DFT results

MnFe2Pd3Ni3 [R32] was studied in MACE-MPA-0 (machine-learned potential), where its volume per atom equals 13.3 Å³/atom.
MgCd2Se2Te [Cmc21] was studied in PBEsol, where its volume per atom equals 29.4 Å³/atom.
Within PET-OMat-S+D3(BJ) (machine-learned potential), InBr3 [C2/m] is found to have a volume per atom of 31.5 Å³/atom. In experiments on InBr3 (C2/m), the volume is 30.33 Å³/atom (diffraction).
Within GAM, Al3BAs4 [Cm] is found to have a volume per atom of 21.2 Å³/atom.
MnFeS3 [P21/m] was studied in r2SCAN (remark: doubtful), where its volume per atom equals 17.2 Å³/atom.
Within r2SCAN, V5Cr4 [I4/mmm] is found to have a volume per atom of 12.3 Å³/atom.
Ta5Nb3N8 [Amm2] was studied in HSE06, where its volume per atom equals 10.5 Å³/atom.
Fe2CoPd3 [P4/mmm] was studied in PBEsol, where its volume per atom equals 13.0 Å³/atom.
Within PBEsol, BaRh2Zn [R3m] is found to have a volume per atom of 22.6 Å³/atom.
Cs4Pb4I9Br3 [Pm] was studied in PBEsol, where its volume per atom equals 42.2 Å³/atom.
Within PBEsol, Ti2TaAl3 [Cmmm] is found to have a volume per atom of 15.9 Å³/atom.
Within WC, Mg2Hg2TeSe3 [Pm] is found to have a volume per atom of 28.4 Å³/atom.
BiSbTe3 [P21/m] was studied in r2SCAN+D3(BJ), where its volume per atom equals 34.0 Å³/atom.
Within r2SCAN, CoPt5 [P-62m] is found to have a volume per atom of 14.9 Å³/atom.
CoCuSn3 [P63mc] was studied in PBEsol, where its volume per atom equals 19.0 Å³/atom.
Within r2SCAN, Y4SiAs2Se [I-4m2] is found to have a volume per atom of 24.6 Å³/atom.